When cubic Mg2Ge (uniaxial [001] strain of +1%) is calculated with DFT-PBEsol, the volume is 21.6 Å³ per atom.

When SO2Cl2 (Fdd2) is calculated with rev-vdW-DF2, the volume is 21.0 Å³ per atom.

When Cu8Ru (No. 139) is calculated with DFT-HSE06, the volume is 12.2 Å³ per atom.

When PbRu2S6 (No. 162) (P = 2 GPa) is calculated with DFT-PBEsol, the volume is 17.9 Å³ per atom.

When HfPt7 (I4/mmm) is calculated with DFT-r2SCAN, the volume is 15.7 Å³ per atom.

We ran r2SCAN+D3(BJ) on C6H6N4O2 (No. 2) ((100) plane strained biaxially by +1%) and found that its volume is 9.1 Å³ per atom. In experiments on unstrained C6H6N4O2 (P-1), the volume is 9.31 Å³/atom (153 K, diffraction).

When W3Ti2Si2C7 (R3m) (at 6 GPa) is calculated with DFT-PBEsol, the volume is 11.8 Å³ per atom.

When C18H10F3NO6S4 (No. 2) (P = 2 GPa) is calculated with rVV10, the volume is 10.4 Å³ per atom. Experimentally, C18H10F3NO6S4 (P-1) at ambient pressure has a volume of 11.74 Å³/atom (300 K, diffraction).

When MnNi2Al4 (R-3m) is calculated with PET-OMat-S (machine-learned potential), the volume is 13.5 Å³ per atom.

We ran DFT-PBEsol on Pb2ZnSTe2 (No. 139) (P = 4.5 GPa) and found that its volume is 26.7 Å³ per atom.

When Heusler TiCo2Al is calculated with SevenNet-0 (machine-learned potential), the volume is 12.4 Å³ per atom.

We ran DFT-r2SCAN on CrMn2AuN (No. 123) (remark: doubtful) and found that its volume is 13.1 Å³ per atom.

When Mg4PdZn2 (No. 166) is calculated with DFT-HSE06, the volume is 18.8 Å³ per atom.

When W3MoSe4Te4 (No. 8) (uniaxial [100] strain of +1%) is calculated with rev-vdW-DF2, the volume is 23.5 Å³ per atom.

We ran vdW-DF2 on TiMo3SSe7 (No. 6) and found that its volume is 23.3 Å³ per atom.

We ran BEEF-vdW on Au5In2Sn2 (No. 164) (P = 1 GPa) and found that its volume is 23.5 Å³ per atom.

We ran DFT-r2SCAN on TiAg2Al (No. 225) and found that its volume is 16.4 Å³ per atom.

We ran DFT-PBEsol on ScTi2Mn3 (P4/mmm) and found that its volume is 13.8 Å³ per atom.

When InGaAlN3 (No. 156) is calculated with DFT-r2SCAN, the volume is 12.4 Å³ per atom.

When 2H-Ge ((11-20) plane strained biaxially by +4.5%) is calculated with DFT (LDA), the volume is 23.9 Å³ per atom. As measured, unstrained Ge (Fd-3m) has a volume of 22.63 Å³/atom (298 K, diffraction).

When α-Ti ((11-20) plane strained biaxially by -0.5%) is calculated with spline MEAM (force field), the volume is 17.3 Å³ per atom. Experiment gives unstrained Ti (P63/mmc) a volume of 17.66 Å³/atom (diffraction).

When LuF3 (Pm-3m) (-1.2% uniaxial strain along [001]) is calculated with WC, the volume is 19.2 Å³ per atom.

When C11H7N (P21) (+1.5% biaxial strain in the (001) plane) is calculated with PET-MAD-S 1.6+D3(BJ) (machine-learned potential), the volume is 10.3 Å³ per atom. In experiments on unstrained C11H7N (P21), the volume is 10.20 Å³/atom (100 K, diffraction).

We ran MACE-MPA-0 (machine-learned potential) on Sn4CSi3 (No. 38) and found that its volume is 24.6 Å³ per atom.